Computed values

We ran MACE-MPA-0 (machine-learned potential) on InAlO₃ (space group #155) and found that its C44 is 79.93 GPa. When the (100) face of NiFe (space group #12) (4.1-Å-thick slab) is calculated with DFT-PBE, the magnetic moment per atom is 1.74 Bohr magnetons per atom. We ran GFN1-xTB (tight binding) on TaNbW12 (space group Cmmm) and found that its speed of sound (shear waves, polycrystal) is 2.801 km s⁻¹ and its Debye temperature from elastic constants is 362.7 K. When the (110) surface of fluorite CdF2 (space group Fm-3m) (7.5 Å film) is calculated with HSE06@PBE, the computed direct gap Eg,dir is 5.373 eV. When bulk CdF2 (Fm-3m) is measured, the smallest direct gap is 8.7 eV. We ran DFT-PBEsol on La₅Sn₃ (space group #193) and found that its density of states within about 0.4 eV of the Fermi energy is 1.157 states/eV per atom. We ran DFT-r2SCAN on Hᵢ⁰ in Sr₆AlGaN₆ (space group #174) (28-site supercell) and found that its largest displacement of a host atom is 0.320 Å. We ran DFT-PBE on a slab model of the (0001) surface of Rh (t ≈ 11 Å, outermost Rh atoms replaced with Ru) and found that its density of states within about 0.2 eV of the Fermi energy is 1.532 states/eV per atom. We ran PBE+D3 on Si substituting for As in Mg2AsCl (space group P3m1) (under -1.2% of biaxial strain in the (0001) plane (on the ordered crystal's own axes), 1 in 9) (remark: doubtful: it includes the strain energy of another functional's geometry) and found that its substitution energy is 2.30 eV. We ran DFT (LDA) on an ultrathin sheet of ZrTiS₆ and found that its average electron effective mass is 0.58 mₑ. We ran DFT-PBEsol on α-MnAs (space group P63/mmc) and found that its computed Eg is 0.00 eV. When MnAs (P63/mmc) is measured, the band gap is 0 eV (a metal, no gap). We ran HSE06@PBE on the (100) face of Al₃PAs₂ (space group #119) (8.0-Å-thick slab) and found that its electron affinity χ is 3.94 eV. When the (0001) surface of alpha-quartz GeO2 (space group P3121) (5.7 Å film) is calculated with DFT (LDA), the VBM depth below vacuum is 8.44 eV. We ran r2SCAN+rVV10 on MoReS4 (space group Pm) and found that its density of states within about 0.2 eV of the Fermi energy is 0.498 states/eV per atom. We ran rVV10 on an ultrathin sheet of WSeTe (space group #186) (1-layer slab) and found that its computed Eg is 1.31 eV. When BaPbSr₂Hf₄O₁₂ (space group #139) is calculated with MACE-MPA-0 (machine-learned potential), the heat of formation is -3.32 eV atom⁻¹. We ran PBE+D3 on the (100) face of Cd₂ZnTe₃ (space group #119) (4.6-Å-thick slab) (remark: doubtful: it includes the strain energy of another functional's geometry) and found that its surface energy γ is 0.35 J/m². We ran DFT-PBEsol on the (010) face of Al₄PAsSb₂ (space group #8) (10.4-Å-thick slab) and found that its electron affinity χ is 4.61 eV. When the (100) face of BaSrTiO₄ (space group #107) (5.9-Å-thick slab) is calculated with DFT-PBE, the VBM depth below vacuum is 3.54 eV. We ran DFT-PBEsol on a slab model of the (112̄0) surface of Ag (t ≈ 7 Å, outermost Ag atoms replaced with Au) and found that its computed Eg is 0.00 eV. We ran PBE+D3 on the (0001) face of phenacite-type Ge₃N₄ (4.6-Å-thick slab) and found that its VBM depth below vacuum is 6.06 eV. We ran BLYP+D3 on the (112̄0) face of GaAl₄Sb₅ (space group #160) (6.5-Å-thick slab) and found that its computed direct gap Eg,dir is 0.414 eV. In the lab, Al0.8Ga0.2Sb (alloy, F-43m) shows a band gap of 1.49 eV (300 K, cast ingot, p-type 8.6e17 to 2.8e18 cm-3, optical). When AlIn₇P₆As₂ (space group #5) is calculated with DFT-PBE, the average electron effective mass is 0.04 mₑ. We ran rev-vdW-DF2 on Ge₂STe (space group #26) and found that its computed Eg is 0.72 eV. When Hf substituting for Sc in ScAg2 (space group I4/mmm) (20% Hf) is calculated with MS2, the density of states within about 0.4 eV of the Fermi energy is 0.368 states/eV per atom. We ran DFT-PBE on the (001) face of GeSiO₄ (space group #13) (4.7-Å-thick slab) and found that its electron affinity χ is 4.26 eV. We ran non-SCC DFTB (tight binding) on Si₂CN₄ (space group #41) and found that its average volume per atom is 11.8 A^3/atom. We ran HSE06@PBE on Mo₂Se₃Te (space group #156) and found that its computed largest energy gap near the Fermi level is 1.042 eV and its computed occupied-unoccupied gap is 1.042 eV. In experiments on Mo2Se3Te (alloy, P63/mmc), the optical gap is 1.42 eV (1 layer, photoluminescence peak). We ran optB88-vdW on a sheet of NbSnPtSe6 and found that its density of states within about 0.4 eV of the Fermi energy is 0.404 states/eV per atom. We ran DFT-PBE on Si₃Ge₅ (space group #215) and found that its Hill-averaged shear modulus GH is 52.70 GPa, its Hill-averaged Young's modulus is 126.6 GPa, its ΔE_mix vs. Fd3̄m Si and Fd3̄m Ge is 29.18 meV per atom, its Poisson's ratio (Voigt–Reuss–Hill average) is 0.201, its calculated Vickers hardness (empirical relation) is 7.958 GPa and its polycrystalline P-wave velocity is 5.855 km s⁻¹. We ran DFT-PBE on the (010) surface of Ga3PAs2 (space group Imm2) (12.0 Å film) and found that its surface energy γ is 0.57 J/m². When SnSi₂Ge₃N₈ (space group #6) is calculated with PET-OMat-S+D3(BJ) (machine-learned potential), the average volume per atom is 12.4 A^3/atom. When the (100) surface of In5P2As2Sb (space group I-4m2) (6.4 Å film) is calculated with DFT-PBE, the VBM depth below vacuum is 4.55 eV.